Crystal & Case & experimental value & Method & Remark & top zone-centre optical mode [cm-1] \\
\hline
zincblende BeSe & +2.4% (111) biaxial strain & BeSe (F-43m): highest zone-centre phonon = 501 cm⁻¹ (film, Raman scattering) & r²SCAN & without LO-TO splitting & 487 \\